Calculated properties

Sn₃Ga₃Ag₂ (C222, no. 21)
functional: r2SCAN
atomic volume: 21 A^3/atom

Ta2Co3Ni3Al4 (I4/mmm)
functional: r2SCAN
atomic volume: 12 A^3/atom

Ga₃NAsSb (Imm2, no. 44)
functional: SevenNet-0 (machine-learned potential)
atomic volume: 21 A^3/atom

Ga₃RhSc₄ (P4/mmm, no. 123)
functional: PET-OMAD-S (machine-learned potential)
atomic volume: 18 A^3/atom

HgBeS₂ (I4̄2d, no. 122)
functional: PBEsol
atomic volume: 19 A^3/atom

Al₂BaTe₄ (P4/nbm, no. 125)
functional: r2SCAN
atomic volume: 36 A^3/atom
experimental value: volume = 34.77 Å³/atom (diffraction)

NaAg2Cl3 (I4/mmm)
functional: r2SCAN
atomic volume: 21 A^3/atom

PtVB (Cmcm, no. 63)
functional: PBEsol
atomic volume: 11 A^3/atom